We ran WC on hcp Ni (P63/mmc) and found that its volume per atom is 10.5 Å³ per atom. Experimentally, Ni (Fm-3m) has a volume of 10.94 Å³/atom (293 K, diffraction).
We ran PBE0+D4 on AlN (F-43m) (-2% uniaxial strain along [001]) and found that its calculated energy gap is 5.12 eV. Measurements on unstrained AlN (zincblende, F-43m) find a band gap of 5.34 eV.
When CdZnO2 (P3m1) is calculated with vdW-DF2, the volume per atom is 15.5 Å³ per atom.
When tetragonal Sr3HfZrO7 (I4mm, No. 107) is calculated with GGA-PBE, the directional harmonic mean hole mass ⟨1/mh*⟩⁻¹ is 1.370 m₀.
We ran DFT-LDA on an atomically thin sheet of W2SSe3 (uniaxial strain εyy = +1.6%, y in-plane and ⊥ shortest lattice vector) (remark: doubtful) and found that its electron affinity (EA) is 4.22 eV.
When orthorhombic IrCo2Ni (Pmm2, No. 25) is calculated with GGA-PBE, the volume per atom is 12.0 Å³ per atom.
When CdB2I8 (P-3m1) (on the lattice of ZnB2I8) is calculated with PBEsol+D3(BJ), the calculated direct gap Eg,dir is 0.685 eV.
When orthorhombic Cu2HOI (Pnma, No. 62) (at 8 GPa) is calculated with HSE, the calculated direct gap Eg,dir is 2.217 eV.
When trigonal MoRuN2 (P3m1, No. 156) (at 20 GPa) is calculated with PET-OMAD-S (machine-learned potential), the volume per atom is 9.3 Å³ per atom.
We ran GGA-PBEsol on trigonal SnPb2Si3Ge6 (P31m, No. 157) (-2.4% biaxial strain parallel to (0001)) and found that its average in-plane stress (σxx + σyy)/2 (tensile > 0) is -3.489 GPa.
We ran GGA-PBEsol on monoclinic PbCdSn2S4 (C2/m, No. 12) (-2.25% biaxial strain parallel to (100)) and found that its unit cell dimension a is 13.59 Å, its lattice parameter b is 3.959 Å, its unit-cell parameter c is 6.915 Å, its ρ_calc is 6.205 g cm⁻³, its mean NN distance is 2.771 Å and its shortest center-to-vertex distance in the Cd coordination polyhedron is 2.726 Å.
We ran PET-MAD-S 1.6 (machine-learned potential) on orthorhombic MgZnO2 (Pmc21, No. 26) (strained +4.5% in shear between [001] and [100]) and found that its elastic strain energy is 3.546 meV atom⁻¹ and its tangential stress is 2.089 GPa.
We ran SevenNet-l3i5 (machine-learned potential) on trigonal Co3Ni2Ag (P-3m1, No. 164) and found that its incompressibility is 181 GPa.
When trigonal ZrTe2 (P-3m1, No. 164) (+1% biaxial strain parallel to (0001)) is calculated with rev-vdW-DF2, the density of electronic states g(E) within roughly 0.2 eV on either side of the Fermi level is 0.316 states/eV per atom and the Fermi-surface average of vF is 4.962 10⁵ m/s.
When Zn3BN3 (P4/mmm) is calculated with SevenNet-0 (machine-learned potential), the volume per atom is 10.5 Å³ per atom.
When tetragonal Sr2ZrSnO6 (P4/mmm, No. 123) is calculated with HSE06@PBE, the calculated direct gap Eg,dir is 5.559 eV.
When hexagonal InGaSe2 (P-6m2, No. 187) (using the InGaS2 cell parameters) is calculated with HSE06@PBE, the calculated direct gap Eg,dir is 1.651 eV.
When 4H-Ge (under biaxial strain of +3% in the (0001) plane, other dimensions fixed) is calculated with GFN1-xTB (tight binding), the elastic strain energy is 20.68 meV atom⁻¹ and the average in-plane stress (σxx + σyy)/2 (tensile > 0) is 4.149 GPa.
We ran GGA-PBE on Rb2NiTe2 (Immm) (+1.5% shear strain between [100] and [010]) (remark: doubtful: the k-points may have missed a band edge, or a crossing of bands) and found that its calculated energy gap is 0.39 eV.
When rhombohedral Sc4In3N7 (R-3m, No. 166) (R-3m-ordered, unlike-pair fraction 43%) is calculated with vdW-DF, the calculated direct gap Eg,dir is 1.882 eV.
When rhombohedral PbSi5N8 (R-3m, No. 166) is calculated with GGA-PBEsol, the lowest q = 0 optical phonon frequency ν_opt (minus sign if imaginary) is 122.6 1/cm.
When trigonal In9Ga3Se6TeS5 (P31m, No. 157) (-1% biaxial strain parallel to (0001)) is calculated with PBE0@PBE, the calculated energy gap is 2.16 eV.
When Ca3Zn4P4 (Immm) is calculated with revPBE (remark: doubtful: it includes the strain energy of another functional's geometry), the formation energy from the elements is -0.59 eV/atom.
We ran GGA-PBE on alpha-WO3 (P4/nmm, No. 129) (remark: without LO-TO splitting) and found that its ω_max(Γ) is 1027 1/cm.
When LaErPAs (R3m) (+0.5% uniaxial strain along [0001]) is calculated with SevenNet-0 (machine-learned potential), the elastic strain energy is 0.148 meV atom⁻¹ and the uniaxial stress (tension positive) is 0.370 GPa.
We ran GGA-PBEsol on trigonal SnSi5C6 (P3m1, No. 156) (under uniaxial strain of -1% in the [1-100] direction) and found that its directional harmonic mean hole mass ⟨1/mh*⟩⁻¹ is 0.599 m₀, its elastic strain energy is 1.444 meV atom⁻¹ and its uniaxial stress (tension positive) is -4.043 GPa.
When omega-Ti (under uniaxial strain of +0.5% in the [11-20] direction) is calculated with GFN1-xTB (tight binding), the lowest q = 0 optical phonon frequency ν_opt (minus sign if imaginary) is -43.56 1/cm.
We ran HSEsol on orthorhombic GeSiO4 (Cmmm, No. 65) and found that its calculated direct gap Eg,dir is 4.646 eV.
When PbSi2C2Sn (Imm2) is calculated with PET-OMAD-S (machine-learned potential) (remark: without LO-TO splitting), the ω_max(Γ) is 872 1/cm.
When orthorhombic Sc2Ni3Ge5 (Ibam, No. 72) is calculated with GGA-PBE, the volume per atom is 15.8 Å³ per atom.
When trigonal NbWMo2Se8 (P3m1, No. 156) is calculated with optB88-vdW, the density of electronic states g(E) within roughly 0.4 eV on either side of the Fermi level is 0.219 states/eV per atom.
We ran SCAN on orthorhombic Zr3TiO8 (Amm2, No. 38) (remark: doubtful) and found that its directional harmonic mean hole mass ⟨1/mh*⟩⁻¹ is 1.700 m₀.